Calculations on CsIr2P2 (I4/mmm) with DFT-r2SCAN yield a volume of 22 Å³ per atom.
With DFT-r2SCAN, we obtain for Ce3Ni2B2N3 (I4/mmm) a volume of 13 Å³ per atom. Measurements on Ce3Ni2B2N3 (I4/mmm) find a volume of 13.01 Å³/atom (diffraction).
Calculations on SrRhGa (P4/nmm) with DFT-r2SCAN yield a volume of 24 Å³ per atom.
Calculations on NaMg2Zr2C (P-3m1) with DFT-r2SCAN yield a volume of 22 Å³ per atom.
Calculations on LiZn2GaO4 (Cmc21) with DFT-r2SCAN yield a volume of 11 Å³ per atom.
Calculations on CaSnN2 (R-3m) with DFT-r2SCAN yield a volume of 13 Å³ per atom.
Calculations on ScMg3 (P-3m1) with DFT-r2SCAN yield a volume of 23 Å³ per atom.
Calculations on Hf8Hg5C7 (R-3m) with r²SCAN+rVV10 yield a volume of 15 Å³ per atom.